Simulation summary

HSE predicts that YRu [R-3m] has a bulk modulus of 104 GPa.

vdW-DF3-opt1 predicts that Cs2NaAsF6 [Fm-3m] has a bulk modulus of 42 GPa.

MACE-MPA-0 (machine-learned potential) gives Ni2PtGe [#119] a bulk modulus of 192 GPa.

GAM gives PbGeS2 [P4/mmm] a bulk modulus of 48 GPa.

GGA-PBEsol gives PdRu3V8 [#123] a bulk modulus of 238 GPa.

Stillinger-Weber (force field) predicts that Zn4Cd2S3Se3 [#156] has a bulk modulus of 72 GPa.

SG4 gives Al2Ir3Nb [#123] a bulk modulus of 265 GPa.

GGA-PBEsol gives MnCu2GeSe4 [#121] a bulk modulus of 67 GPa.

PET-OMat-S (machine-learned potential) predicts that Rh3ScZr2 [#71] has a bulk modulus of 151 GPa.

GGA-PBEsol gives MgTe [#160] a bulk modulus of 36 GPa.

MEAM (force field) gives Co5Cr [#123] a bulk modulus of 195 GPa.

SevenNet-0 (machine-learned potential) gives ErYbLi2F8 [#82] a bulk modulus of 81 GPa.

GGA-PBEsol predicts that InCa5 [#12] has a bulk modulus of 21 GPa.

r²SCAN gives CuY [#63] a bulk modulus of 70 GPa. In experiments on CuY (Pm-3m), the bulk modulus is 70.1 GPa (single crystal, from measured single-crystal elastic constants).

SevenNet-l3i5 (machine-learned potential) gives Mn2MoMgB4 [#47] a bulk modulus of 184 GPa.

SevenNet-0 (machine-learned potential) gives HoAgRb2F6 [#123] a bulk modulus of 34 GPa.